Calculated properties

Mn3Ta5 in P4/mmm by GGA-PBEsol => volume 15 Å³/atom
ZrBiLaPbO6 in R3, no. 146 by BLYP => volume 17 Å³/atom
RhIrMoTa in Pmmm, no. 47 by PET-OMat-S (machine-learned potential) => volume 15 Å³/atom
MnCuPt6 in I4/mmm by GGA-PBEsol => volume 14 Å³/atom
CdSr2AsSb in Cmc21, no. 36 by PET-OMat-S (machine-learned potential) => volume 32 Å³/atom
Hf2RuPdP2 in Cm by GGA-PBEsol => volume 17 Å³/atom
CaAsP2 in P-1, no. 2 by GGA-PBEsol (remark: doubtful: it relaxed to a cell whose proportions differ from the given one's by over 8%) => volume 21 Å³/atom
Np2Rh2In in P4/mbm by PET-OMat-S (machine-learned potential) => volume 21 Å³/atom
SnFe6Si in P4/mmm, no. 123, uniaxial strain ∥ [110]: +3.6% by GGA-PBEsol => volume 12 Å³/atom
SnSe in F-43m, no. 216 by r2SCAN+rVV10 => volume 37 Å³/atom [expt.: SnSe (Fm-3m): volume = 27.27 Å³/atom (diffraction)]
B19 PtV in Pmma, no. 51, under an applied pressure of 2.5 GPa by MEAM (force field) => volume 14 Å³/atom [expt.: PtV (P4/mmm) at ambient pressure: volume = 14.08 Å³/atom (diffraction)]
In3Al2Sb3As2 in Cm, at 1.5 GPa by SevenNet-0+D3(BJ) (machine-learned potential) => volume 29 Å³/atom